When the (03-31) face of Nb3GaSi5 in #152 is calculated with DFT-r2SCAN, the surface energy is 2.0 J/m2.
When ordered LaGa0.5Al0.5O3 in #148 is calculated with DD-RSH-CAM with spin-orbit coupling, the calculated band gap is 6.8 eV.
When the (100) face of AgTiTaO5 in #2 is calculated with DFT-r2SCAN, the surface energy is 0.8 J/m2.
We ran DFT-r2SCAN on Ca2NiSi2 in #12 and found that its volume is 20 Å³/atom.
When Ag5Al3Se6I2 in #217 is calculated with r2SCAN+rVV10, with faces that a learned potential relaxed and DFT didn't, the formation energy of a 5 nm particle, from slabs that a learned potential relaxed and DFT didn't is -0.464 eV per atom.
We ran DFT-r2SCAN on Ca2Ni17 in #166 and found that its net magnetic moment is 0.5 μB/atom.
When ScZr3Fe2Al6 in #160 is calculated with DFT-r2SCAN, the density is 4.82 g/cm³, the energy above competing phases is 12 meV/atom, the cohesive energy is 4.82 eV/atom and the states at Fermi level is 0.64 per eV per atom.
When Co3CdN in Pm-3m is calculated with DFT-r2SCAN, the volume is 11 Å³/atom. Experiment gives it a volume of 11.34 Å³/atom (diffraction).
When interstitial N in Sc2ZrGa in P-3m1 is calculated with DFT-r2SCAN, the binding energy of one added N atom is 3.64 eV, the volume that one added N atom takes up is 5.3 Å³ and the change of the cell's net moment with one N atom added is -1.2 μB.
When Ca7SnTe8F48 in #160 is calculated with r2SCAN0, the density is 3.15 g/cm³ and the energy above competing phases is 129 meV/atom.
We ran r2SCAN+rVV10 on TlCO3 in #148 and found that its volume is 14 Å³/atom.
When CaNiGa in #129 is calculated with DFT-r2SCAN, the volume is 20 Å³/atom.
When alpha-cristobalite silica in #92 is calculated with DFT-r2SCAN, the density is 2.32 g/cm³, the energy above competing phases is 7 meV/atom and the cohesive energy is 6.46 eV/atom. Experimentally, it has a density of 2.3 g/cm³ (low cristobalite, 296 K) and a cohesive energy of 6.4 eV per atom (α-cristobalite).
When Ca6HfO8 in #225 is calculated with DFT-r2SCAN, the net magnetic moment is 0.0 μB/atom.
When the (010) face of LiAgMg2Pd(PO4)2(SO4) in #15 is calculated with r2SCAN+rVV10, the ionization energy is 6.1 eV.
When Ga12O17 in #12 is calculated with DFT-r2SCAN, the density is 5.54 g/cm³, the energy above competing phases is 39 meV/atom and the cohesive energy is 4.84 eV/atom.
We ran DFT-r2SCAN on AgTa2O6 in #60 and found that its formation energy is -2.4 eV/atom.
When K3VSe4 in P212121 is calculated with r2SCAN+rVV10, the shear modulus is 8 GPa and the Young's modulus is 22 GPa.
When Ta9S5 in #129 is calculated with DFT-r2SCAN, the net magnetic moment is 0.0 μB/atom.
When NaSr6O6F in #148 is calculated with QSGW, the calculated band gap is 7.5 eV.
We ran DFT-r2SCAN on K2Si2O5 (potassium disilicate) in #87 and found that its shear modulus is 23 GPa and its Young's modulus is 56 GPa. In experiments on K2Si2O5 (amorphous), the shear modulus is 18 GPa and the Young's modulus is 48.9 GPa.
When YAg8Al4 in I4/mmm is calculated with DFT-r2SCAN, the net magnetic moment is 0.0 μB/atom.
When Hf2In3B2 in #187 is calculated with DFT-r2SCAN, the density is 9.48 g/cm³, the cohesive energy is 5.10 eV/atom and the states at Fermi level is 0.383 per eV per atom.
We ran DFT-r2SCAN on the (10-1) face of TlMg11Se8S4 in #1 (remark: may be polar) and found that its surface energy is 0.6 J/m2.